Simulation summary

Task: estimate the SevenNet-0 (machine-learned potential) result for Pb2CdSeO6 (space group Fm-3m) (remark: without LO-TO splitting).
Answer: ω_max(Γ) 654 cm-1

Q: What does OFR2 give for VMnAl2 (space group P4/mmm)?
A: The total magnetic moment per atom is 0.57 μB/atom.

Q: What does hybrid DFT (HSE06) give for N-niobium pentoxide ((100) plane strained biaxially by -1.5%)?
A: The unit cell dimension a is 28.73 angstrom, the unit-cell parameter b is 3.728 angstrom, the cell parameter along the c axis is 17.40 angstrom, the theoretical density is 4.575 g/cm³, the ⟨dNN⟩ is 1.841 angstrom and the shortest Nb–neighbor distance in the first coordination shell is 1.735 angstrom.
Experiment gives unstrained Nb2O5 (phase not stated) a density of 4.47 g/cm³.

Task: estimate the DFT (r2SCAN) result for Na4TeO5 (space group I4).
Answer: V/N 12.6 A^3/atom
In the lab, Na4TeO5 (P-1) shows a volume of 11.88 Å³/atom (diffraction).

Task: estimate the rev-vdW-DF2 result for Mn2Ga2S5 (space group P-3m1) (magnetic ordering: ferromagnetic).
Answer: formation energy from the elements -0.68 eV atom⁻¹

Task: estimate the DFT (r2SCAN) result for Co4NiAg3 (space group R-3m) (keeping the Co4NiCu3 lattice).
Answer: total magnetic moment per atom 0.92 μB/atom

Task: estimate the DFT (r2SCAN) result for Mn3As (space group Cmcm) (remark: not the ground state).
Answer: formation energy from the elements -0.19 eV atom⁻¹

Task: estimate the WC result for Ti4NbCo5 (space group P4/mmm) (at 16 GPa) (remark: doubtful).
Answer: near-Fermi-level density of states (DOS, window half-width ≈ 0.2 eV) 1.017 states/eV per atom and largest local spin magnetic moment μ_spin 0.517 μB